Calculated properties

Q: What does MS0 give for USb (space group P63/mmc) (started as wurtzite)?
A: The electronic density of states near the Fermi level (within about 0.2 eV) is 0.806 states/eV per atom, the Fermi velocity averaged over the Fermi surface is 1.511 10⁵ m/s, the spin polarization around the Fermi energy is 78.98 %, the maximum spin magnetic moment on a single atom is 2.701 Bohr magnetons and the energy relative to the rock-salt phase is 362.6 meV per atom.
Measurements on USb (phase not stated) find an ordered moment of 2.78 μB (for U, 78 K, neutron diffraction).

Task: estimate the optB88-vdW result for ScPtAuCu (space group Pmmm, orthorhombic) (remark: doubtful: it includes the strain energy of another functional's geometry).
Answer: formation enthalpy -0.62 eV/atom

Q: What does rev-vdW-DF2 give for trippkeite CuAs2O4 (under biaxial strain of +1.5% in the (110) plane)?
A: The maximum spin magnetic moment on a single atom is 0.611 Bohr magnetons, the ΔE vs. the undeformed cell is 1.942 meV per atom and the half-trace of the in-plane stress tensor (compression negative) is 1.565 GPa.

Q: What does PBEsol+DMFT give for Mn2AlPt (space group P4/mmm) (remark: not the ground state)?
A: The maximum dynamically screened moment of a d shell in the paramagnetic state is 3.359 Bohr magnetons and the instantaneous d-shell moment (maximum over sites) is 3.552 Bohr magnetons.

Task: estimate the rMS-RPBEl result for CaScSb2 (space group I4/mmm, tetragonal) (under biaxial strain of +2.4% in the (001) plane).
Answer: electronic density of states near the Fermi level (within about 0.2 eV) 0.671 states/eV per atom

Task: estimate the HSE06+D3 result for BiN2F5 (space group Immm) (-1.5% biaxial strain in the (100) plane).
Answer: a 4.276 angstrom, cell length b 7.518 angstrom, unit-cell edge length c 8.889 angstrom, ρ_calc 3.858 g/cm3, mean NN distance 1.765 angstrom and distance from bismuth to the closest atom in its first coordination shell 1.956 angstrom

Task: estimate the DFT-r2SCAN result for ZnSnSb2 (space group I-42d) (+1.5% uniaxial strain along [100]).
Answer: volume 31.7 Å^3/atom

Task: estimate the SevenNet-0+D3(BJ) (machine-learned potential) result for InHO (space group P-1, triclinic).
Answer: volume 15.0 Å^3/atom

Q: What does DFT-PBEsol give for Na2ScH5 (space group P4/mmm, tetragonal)?
A: The hole eff. mass (directional harmonic avg.) is 0.817 m₀.

Task: estimate the DFT-r2SCAN result for MgZn4S3Te2 (space group R3m, rhombohedral).
Answer: volume 23.7 Å^3/atom

Task: estimate the DFT-HSE06 result for PbSnCdSe3 (space group Imm2, orthorhombic).
Answer: calculated energy band gap 0.36 eV

Q: What does DFT-r2SCAN give for Ta2NbN3 (space group P-6)?
A: The calculated energy band gap is 0.00 eV.

Task: estimate the PET-MAD-S 1.6 (machine-learned potential) result for AgAlIBr3 (space group P1, triclinic).
Answer: lowest optical phonon frequency at Γ (imaginary shown as negative) 28.95 cm-1

Task: estimate the HSEsol result for TiNi5 (space group C2/m).
Answer: calculated energy band gap 0.00 eV

Q: What does DFT-HSE06 give for Ni2AgCu5 (space group Pmm2, orthorhombic) (uniaxial [100] strain of -3%)?
A: The electronic density of states near the Fermi level (within about 0.2 eV) is 0.309 states/eV per atom, the ΔE vs. the undeformed cell is 4.288 meV per atom and the σ_uniaxial (tensile > 0) is -3.605 GPa.

Q: What does DFT-HSE06 give for Sr2LuBiO6 (space group C2/m) (-1.6% biaxial strain in the (010) plane)?
A: The calculated energy band gap is 3.89 eV.

Q: What does rSCAN give for Cu2BiSbS2F4 (space group Amm2, orthorhombic) (remark: doubtful: it includes the strain energy of another functional's geometry)?
A: The formation enthalpy is -1.40 eV/atom.

Q: What does DFT (LDA) give for CrPt4Ni3 (space group I4/mmm) (-3.6% uniaxial strain along [001], other dimensions held)?
A: The electronic density of states near the Fermi level (within about 0.2 eV) is 1.557 states/eV per atom, the spin polarization around the Fermi energy is 30.79 % and the maximum spin magnetic moment on a single atom is 1.707 Bohr magnetons.

Task: estimate the DFT-r2SCAN result for zircon-type ScPO4 (space group I4_1/amd, tetragonal) (uniaxial [100] strain of +1.6%).
Answer: volume 10.6 Å^3/atom
Experimentally, unstrained ScPO4 (I41/amd) has a volume of 10.50 Å³/atom (diffraction).

Q: What does PET-MAD-S 1.6 (machine-learned potential) give for beta-Mn-type Mo3Al2C (under biaxial strain of +1.5% in the (110) plane)?
A: The volume is 13.6 Å^3/atom.

Q: What does DFT (LDA) give for Al3B3N4Sb2 (space group P3m1, trigonal) (remark: doubtful: the average over energy may be far from the value at the Fermi level itself, and can even change the other way)?
A: The electronic density of states near the Fermi level (within about 0.4 eV) is 0.136 states/eV per atom.

Task: estimate the MACE-MPA-0 (machine-learned potential) result for Mn2B (space group Fddd).
Answer: volume 8.9 Å^3/atom
Experiment gives Mn2B (I4/mcm) a volume of 9.29 Å³/atom (diffraction).

Task: estimate the DFT-r2SCAN result for Rb2AuTlF6 (space group Fm-3m).
Answer: ρ_calc 6.048 g/cm3, mean NN distance 2.423 angstrom and a 9.100 angstrom

Q: What does DFT-PBEsol give for Pd2CuIn2 (space group I4/mmm) (remark: doubtful)?
A: The electronic density of states near the Fermi level (within about 0.2 eV) is 0.311 states/eV per atom.

Q: What does DFT-PBEsol give for Mn2NiSn3 (space group Cmmm, orthorhombic)?
A: The electronic density of states near the Fermi level (within about 0.2 eV) is 0.691 states/eV per atom, the spin polarization around the Fermi energy is -40.85 %, the VRH shear modulus G is 52.91 GPa, the Hill Young's modulus E_H is 137.7 GPa, the maximum spin magnetic moment on a single atom is 2.120 Bohr magnetons and the VRH Poisson's ratio is 0.301.

Q: What does WC give for Ta3MoCo2Cu2 (space group P4mm)?
A: The electronic density of states near the Fermi level (within about 0.2 eV) is 0.907 states/eV per atom, the spin polarization around the Fermi energy is -5.57 % and the maximum spin magnetic moment on a single atom is 0.667 Bohr magnetons.

Task: estimate the DFT-r2SCAN result for Zr4Pt4SiGe3 (space group Pm, monoclinic).
Answer: formation enthalpy -1.12 eV/atom

Task: estimate the rev-vdW-DF2 result for Nb2ReSe4Te2 (space group P3m1, trigonal).
Answer: calculated energy band gap 0.00 eV

Q: What does mBJ give for Cs2NaSbClF5 (space group I4mm) (remark: doubtful)?
A: The hole eff. mass (directional harmonic avg.) is 6.088 m₀.

Task: estimate the SCAN result for CrFCl2 (space group Immm).
Answer: net magnetization 0.75 Bohr magnetons per atom

Task: estimate the rVV10 result for F (space group C2/m, monoclinic).
Answer: effective mass of electrons 1.65 m₀

Q: What does DFT-PBEsol give for Cu4Ag2Al9 (space group C2/m)?
A: The electronic density of states near the Fermi level (within about 0.4 eV) is 0.325 states/eV per atom.